Calculations on MgCoO2 (space group Pmmm) with DFT (LDA) yield a mean atomic volume of 8.8 A^3/atom.

With DFT-PBEsol, we obtain for beta-silicon nitride (biaxial ε∥ = +1.5%, (11-20) plane) a mean atomic volume of 10.7 A^3/atom. In the lab, unstrained Si3N4 (P63/m) shows a volume of 10.40 Å³/atom (295 K, diffraction).

Calculations on Ge7C (space group Amm2) with PBE+SOC yield a mean atomic volume of 21.3 A^3/atom.

Calculations on monoclinic ZrTi2N3 (space group C2/m) (biaxial ε∥ = +1.2%, (010) plane) with CHGNet 0.3.0 (machine-learned potential) yield a mean atomic volume of 10.6 A^3/atom.

With PET-MAD-S 1.6 (machine-learned potential), we obtain for trigonal calcium nitride fluoride (space group P-3m1) a mean atomic volume of 15.6 A^3/atom.

Calculations on tetragonal MgMnS2 (space group P-4m2) with SevenNet-0+D3(BJ) (machine-learned potential) yield a mean atomic volume of 21.5 A^3/atom.

Calculations on Zr2CN (space group R-3m) with rSCAN yield a mean atomic volume of 12.5 A^3/atom.

Calculations on GeSi5 (space group P3m1) with DFT-PBEsol yield a mean atomic volume of 20.6 A^3/atom.

Calculations on SnSi2Ge3 (space group P3m1) with DFT (LDA) yield a mean atomic volume of 23.0 A^3/atom.

Calculations on hexagonal W4MoN5 (space group P-6m2) (biaxial ε∥ = +1.6%, (0001) plane) with PET-MAD-S 1.6 (machine-learned potential) yield a mean atomic volume of 10.3 A^3/atom.

Calculations on orthorhombic Ba2SrTi3O9 (space group Cmmm) ([100] axis strained uniaxially by -1.2%) with DFT-r2SCAN yield a mean atomic volume of 12.4 A^3/atom.

Calculations on monoclinic GeSi4C5 (space group Cm) (biaxial ε∥ = +3%, (100) plane) with DFT-PBEsol yield a mean atomic volume of 11.1 A^3/atom.